Computed values

[HSE06] AgScGeS3 (Pnma): calculated Eg = 1.7 eV
[HSE06] rhombohedral Hf3Al4C6 (R-3m, #166): calculated Eg = 0.0 eV
[r²SCAN+rVV10] orthorhombic YGaTe3 (Ama2, #40): calculated Eg = 0.7 eV
[r2SCAN] Hf6CuAs2 (P-62m): calculated Eg = 0.0 eV
[HSE06] orthorhombic La2MgH8 (Immm, #71): calculated Eg = 2.1 eV
[r²SCAN+rVV10] orthorhombic Na(H2)(SH) (Pmc21, #26): calculated Eg = 3.8 eV
[r2SCAN] RbCaIrH6 (F-43m): calculated Eg = 3.5 eV
[HSE06] trigonal CBTS (BaCu2SnS4) (P3121, #152): calculated Eg = 1.6 eV [experiment: band gap 1.88 eV (UV-vis diffuse reflectance)]
[HSE06] trigonal La2CF2 (P-3m1, #164): calculated Eg = 1.6 eV
[r2SCAN] Cu2MgGaS4 (I-42m): calculated Eg = 0.0 eV
[r2SCAN] tetragonal Co2Ni4Ga2C (P4/mmm, #123): calculated Eg = 0.0 eV
[GW (G0W0@r²SCAN)] tetragonal YSc(AsO4)2 (I-4m2, #119): calculated Eg = 7.0 eV
[HSE06] monoclinic Cd3AsI2Cl (Pm, #6): calculated Eg = 1.7 eV
[HSE06] triclinic K2Ca4Si8O21 (P-1, #2): calculated Eg = 6.4 eV
[HSE06] HfZrN2 (P4/mmm): calculated Eg = 0.0 eV
[HSE06] trigonal CeGaSbO6 (P-31c, #163): calculated Eg = 3.4 eV
[HSE06] hexagonal AcSeF (P63/mmc, #194): calculated Eg = 3.0 eV
[r²SCAN+U+rVV10] monoclinic CsNaCoCl4 (P21/m, #11): calculated Eg = 3.7 eV
[r2SCAN] orthorhombic Ca3InAl (Cmcm, #63): calculated Eg = 0.0 eV
[r2SCAN] orthorhombic Ti3CrCo2 (Cmmm, #65): calculated Eg = 0.0 eV
[HSE06] orthorhombic Na2SrCdAs2 (Pmc21, #26): calculated Eg = 0.7 eV
[r²SCAN+U] monoclinic CoFeCm2O6 (P21/c, #14): calculated Eg = 1.6 eV
[r2SCAN] tetragonal MoFeRh2 (I4/mmm, #139): calculated Eg = 0.0 eV
[HSE06] Hg2GeS4 (I-42m): calculated Eg = 2.1 eV
[HSE06] monoclinic Tl2TaBr2Cl4 (C2/m, #12): calculated Eg = 1.2 eV
[r2SCAN] monoclinic Pd8Zn2In (C2/m, #12): calculated Eg = 0.0 eV
[HSE06] orthorhombic BaSmAuTe3 (Cmcm, #63) (remark: 4f levels left out): calculated Eg = 1.1 eV
[HSE06] tetragonal La2Ni4IrSb3 (P-4m2, #115): calculated Eg = 0.0 eV
[r2SCAN] monoclinic Sc5VN6 (C2/m, #12): calculated Eg = 0.0 eV
[HSE06] monoclinic SrBiF7 (P21/m, #11): calculated Eg = 4.2 eV
[HSE06] tetragonal Cs2RbCd2Cl7 (I4/mmm, #139): calculated Eg = 3.9 eV
[r2SCAN] Ra2YReO6 (Fm-3m): calculated Eg = 0.0 eV